Simulation summary

- Sc6MgCdC2 (space group No. 225): DFT-PBEsol lattice constant a 9.079 Å, density 3.820 g/cm³, mean distance to the nearest neighbour 2.458 Å, shortest distance from C to its first shell of neighbours 2.270 Å, longest distance from C to its first shell of neighbours 2.270 Å
- Ni2PAs (space group No. 38), biaxial ε∥ = -0.5%, (001) plane: DFT-PBEsol lattice constant a 4.884 Å, lattice constant b 3.477 Å, lattice constant c 18.31 Å, density 7.153 g/cm³, mean distance to the nearest neighbour 2.318 Å, shortest distance from P to its first shell of neighbours 2.265 Å
- Mo2S2SeTe (space group No. 156), biaxial ε∥ = +2.4%, (0001) plane: PBE+D3(BJ) lattice constant a 3.337 Å, lattice constant c 12.47 Å, density 6.389 g/cm³, mean distance to the nearest neighbour 2.514 Å, shortest distance from Te to its first shell of neighbours 2.700 Å, longest distance from Te to its first shell of neighbours 2.700 Å
- CoCr2O4 spinel: DFT-r2SCAN lattice constant a 8.324 Å, density 5.226 g/cm³, mean distance to the nearest neighbour 1.971 Å; vs expt.: a = 8.32 Å (spinel), density = 5.14 g/cm³ (cubic)
- Cs2LiScCl6 (space group No. 166): DFT-PBEsol lattice constant a 7.211 Å, lattice constant c 35.59 Å, density 3.298 g/cm³, mean distance to the nearest neighbour 2.705 Å; vs expt.: a = 7.3, c = 36.01 Å (12L, powder X-ray diffraction)
- ZrTiSi2 (space group Pmn21), -2.4% biaxial strain in the (001) plane: DFT-PBE lattice constant a 3.638 Å, lattice constant b 6.609 Å, lattice constant c 5.250 Å, density 5.138 g/cm³, mean distance to the nearest neighbour 2.509 Å, shortest distance from Zr to its first shell of neighbours 2.683 Å
- Ga6AsSb5 (space group No. 8), biaxial ε∥ = -1%, (001) plane: DFT-r2SCAN lattice constant a 18.42 Å, lattice constant b 4.249 Å, lattice constant c 8.623 Å, density 5.570 g/cm³, mean distance to the nearest neighbour 2.579 Å, shortest distance from Ga to its first shell of neighbours 2.479 Å
- YSc2N3 (space group No. 71), -0.5% uniaxial strain parallel to [100]: DFT-PBEsol lattice constant a 3.230 Å, lattice constant b 4.630 Å, lattice constant c 9.775 Å, density 5.016 g/cm³, mean distance to the nearest neighbour 2.249 Å, shortest distance from Sc to its first shell of neighbours 2.219 Å
- TaTe2, two-dimensional structure: DFT-PBE lattice constant a 3.691 Å, mean distance to the nearest neighbour 2.807 Å, height between the outermost atoms 3.652 Å
- Na4CoO3 (space group No. 9): PBE+U lattice constant a 11.11 Å, lattice constant b 5.787 Å, lattice constant c 8.216 Å, β of the conventional cell 113.8 °; vs expt.: a = 10.993, b = 5.749, c = 8.13 Å (diffraction, on the paper's own axes)
- Pb2AsTaO6 (space group Amm2), +1% uniaxial strain along [001]: DFT-PBEsol lattice constant a 8.132 Å, lattice constant b 5.774 Å, lattice constant c 6.256 Å, density 8.664 g/cm³, mean distance to the nearest neighbour 1.958 Å, shortest distance from As to its first shell of neighbours 1.794 Å
- NaLi5P2 (space group P3m1), +1% biaxial strain in the (0001) plane: DFT-PBEsol lattice constant a 4.317 Å, lattice constant c 7.979 Å, density 1.542 g/cm³, mean distance to the nearest neighbour 2.522 Å, shortest distance from Na to its first shell of neighbours 2.680 Å, longest distance from Na to its first shell of neighbours 2.960 Å
- Zn3P2 (space group No. 206), at p = 10 GPa: DFT-r2SCAN lattice constant a 10.96 Å, density 5.206 g/cm³, mean distance to the nearest neighbour 2.289 Å, shortest distance from Zn to its first shell of neighbours 2.281 Å, longest distance from Zn to its first shell of neighbours 2.535 Å, change in volume -9.688 %; vs expt.: Zn3P2 (P42/nmc) at ambient pressure: density = 4.55 g/cm³ (288 to 298 K)
- Ta2SSe3 (space group No. 160), biaxial ε∥ = -1.5%, (0001) plane: PBE+D3(BJ) lattice constant a 6.690 Å, lattice constant c 18.70 Å, density 8.669 g/cm³, mean distance to the nearest neighbour 2.525 Å, shortest distance from S to its first shell of neighbours 2.453 Å, longest distance from S to its first shell of neighbours 2.455 Å
- Ni2ZnNb2O8 (space group C2/c): PBE+U lattice constant a 9.694 Å, lattice constant b 6.697 Å, lattice constant c 9.591 Å, β of the conventional cell 107.9 °
- AlN: DFT-PBE lattice constant a 3.129 Å, lattice constant c 5.016 Å, density 3.201 g/cm³, mean distance to the nearest neighbour 1.902 Å, shortest distance from N to its first shell of neighbours 1.902 Å, longest distance from N to its first shell of neighbours 1.914 Å; vs expt.: a = 3.112, c = 4.982 Å (wurtzite), density = 3.23 g/cm³ (298 K)
- Ti2PtPdSi4 (space group No. 6), +2% uniaxial strain parallel to [010]: DFT-r2SCAN lattice constant a 4.688 Å, lattice constant b 3.843 Å, lattice constant c 6.570 Å, density 7.150 g/cm³, mean distance to the nearest neighbour 2.428 Å, shortest distance from Ti to its first shell of neighbours 2.419 Å
- KAuSeO6 (space group No. 149), at p = 12 GPa: DFT-PBE (remark: doubtful) lattice constant a 5.058 Å, lattice constant c 5.254 Å
- V2CoNiSi8 (space group No. 160), biaxial ε∥ = +1%, (0001) plane: DFT-PBE lattice constant a 3.687 Å, lattice constant c 43.74 Å, density 4.298 g/cm³, mean distance to the nearest neighbour 2.362 Å, shortest distance from V to its first shell of neighbours 2.510 Å, longest distance from V to its first shell of neighbours 2.692 Å
- BN, two-dimensional structure: DFT-PBE lattice constant a 2.510 Å, mean distance to the nearest neighbour 1.449 Å, height between the outermost atoms 0.000 Å
- GaAlP2 (space group No. 156), +1.5% uniaxial strain parallel to [0001]: DFT (LDA) lattice constant a 3.811 Å, lattice constant c 6.390 Å, density 3.278 g/cm³, mean distance to the nearest neighbour 2.348 Å, shortest distance from P to its first shell of neighbours 2.347 Å, longest distance from P to its first shell of neighbours 2.386 Å
- CoNi2Cu2 (space group No. 166): DFT-PBEsol lattice constant a 2.471 Å, lattice constant c 30.43 Å, density 9.394 g/cm³, mean distance to the nearest neighbour 2.448 Å, shortest distance from Co to its first shell of neighbours 2.433 Å, longest distance from Co to its first shell of neighbours 2.471 Å
- Ge7Se6Te (space group No. 12), at p = 3 GPa: DFT-r2SCAN lattice constant a 17.22 Å, lattice constant b 3.953 Å, lattice constant c 9.657 Å, density 6.045 g/cm³, mean distance to the nearest neighbour 2.756 Å, change in volume -4.625 %
- Cu2Ga2SSe3 (space group C2): DFT-PBE lattice constant a 12.44 Å, lattice constant b 5.620 Å, lattice constant c 5.604 Å, density 5.071 g/cm³, mean distance to the nearest neighbour 2.369 Å, β of the conventional cell 116.5 °